Calculated properties

At the DFT (r2SCAN) level, CrFePt6 (space group #123) shows a magnetic moment per atom of 1.06 Bohr magnetons per atom. According to hybrid DFT (HSE06), BaLuP2O8 (space group #164) (+2% biaxial strain in the (0001) plane, other dimensions held) has a calculated band gap of 0.00 eV. According to SevenNet-l3i5 (machine-learned potential), ordered PbS0.25Se0.25Te0.5 (space group #123) has a V/N of 32.2 A^3/atom. According to N12-SX, HP1-SiS2 (space group P21/c) has an average electron effective mass of 0.64 m_e. According to PBEsol+DMFT, RhCo3Ni2Ga6 (space group #139) (-3% biaxial strain in the (110) plane) has a largest screened d-shell local moment in the paramagnetic phase of 0.301 μB, a max. d-shell μ_inst of 1.405 μB and a mass enhancement m*/m of 1.454. At the AM05 level, WCrPd4 (space group #123) (remark: not the ground state; doubtful) shows a DOS within ~0.2 eV of EF of 0.952 states/eV per atom. At the SevenNet-l3i5 (machine-learned potential) level, Cr2Pt3 (space group #139) shows an E_f of -0.23 eV atom⁻¹. At the MS-PBEl level, Ni3B2 (space group #71) (-2% uniaxial strain along [001]) shows a DOS within ~0.2 eV of EF of 0.385 states/eV per atom. At the evGW@r²SCAN level, Bi3S3O2 (space group I4/mmm) (at 2 GPa) shows a calculated Eg^dir of 0.767 eV. At the DFT (r2SCAN) level, Ca2PdAu3In2 (space group #156) shows a lattice constant a of 4.693 angstrom, a c-axis lattice parameter of 9.143 angstrom, a density of 9.591 g/cm³, a mean distance to the closest neighbouring atom of 2.872 angstrom, a shortest Ca–X distance (X in the first shell) of 2.999 angstrom and a longest Ca bond length in the first coordination shell of 3.535 angstrom. According to BLYP, RuCu3Al4 (space group P4/mmm) has a calculated band gap of 0.00 eV. According to DFT (r2SCAN), FeB4 (space group Pnnm) (+3% biaxial strain in the (001) plane) has a longest B bond length in the first coordination shell of 2.153 angstrom and a strain perpendicular to the (001) plane of -1.796 %. At the DFT (r2SCAN) level, CoRu5Sn6 (space group #12) (-1.2% biaxial strain in the (001) plane) (remark: doubtful) shows a magnetic moment per atom of 0.37 Bohr magnetons per atom. At the DFT (r2SCAN) level, Ti2CrCoPt2Al2 (space group #22) (remark: doubtful) shows a calculated band gap of 0.00 eV. At the DFT (r2SCAN) level, NbPt (space group #62) shows a V/N of 16.6 A^3/atom. According to OFR2, AlGeP (space group #156) has a median optical transition energy E_med of 4.229 eV. According to PET-OMat-S (machine-learned potential), rock-salt TlCl (space group Fm-3m) (-1% biaxial strain in the (110) plane) has a V/N of 34.4 A^3/atom. Measurements on unstrained TlCl (Pm-3m) find a volume of 29.68 Å³/atom (diffraction). According to DFT-PBEsol, Fe2NiB2 (space group #127) has a c44 of 202.4 GPa, a polycrystalline Poisson's ratio ν (Hill average) of 0.285, a polycrystalline longitudinal sound velocity of 7.411 km/s, a vt (polycrystal) of 4.066 km/s and an elastic-constant Debye temperature TD of 667.8 K. According to BEEF-vdW, Tl2TiFCl4 (space group #123) has a max. atomic spin moment ms of 0.870 μB. At the hybrid DFT (HSE06) level, CoIn2TiO6 (space group #146) shows a max. atomic spin moment ms of 2.715 μB. At the BEEF-vdW level, CuAg3Hg2Si2S8 (space group #1) shows a mh* (harmonic average over directions) of 0.729 m_e. According to GW (G₀W₀@HSE06), C12H14N4O6Cd (space group #2) has a calculated Eg^dir of 5.833 eV. According to HSE06+D3(BJ), ReWZr2S8 (space group P3m1) has an E_f of -1.10 eV atom⁻¹. According to PET-MAD-S 1.6 (machine-learned potential), ordered Hf0.5Zr0.25Ti0.25N (space group #12) (+1.5% biaxial strain in the (100) plane) has a V/N of 11.5 A^3/atom. According to hybrid DFT (HSE06), SnB2O3F2 (space group #157) has an E_f of -2.45 eV atom⁻¹. At the HSE06+D3 level, C4H20B4Cl2P2O6 (space group #2) (remark: doubtful) shows an average electron effective mass of 7.42 m_e. According to r²SCAN+D3(BJ), ordered In0.5Al0.5Sb (space group #186) (on the lattice of GaAlSb2) has a mean distance to the closest neighbouring atom of 2.653 angstrom and an average distance from the In site to its 3 nearest neighbors of 2.776 angstrom. At the DFT-PBEsol level, MgCu2HfTe4 (space group #121) shows a calculated band gap of 0.87 eV. At the DFT-PBEsol level, InB3N3P (space group #38) shows a longest In bond length in the first coordination shell of 2.226 angstrom. According to hybrid DFT (HSE06), Ba3SiF2 (space group #71) has a DOS within ~0.2 eV of EF of 0.200 states/eV per atom. According to MACE-MPA-0 (machine-learned potential), Co2Pt (space group #164) (+1% biaxial strain in the (0001) plane) has a V/N of 13.1 A^3/atom. At the AM05 level, Cu2ZnSiSSe3 (space group #9) (remark: doubtful: it includes the strain energy of another functional's geometry) shows an E − E(Cm order, 67% unlike pairs) of 3.427 meV per atom.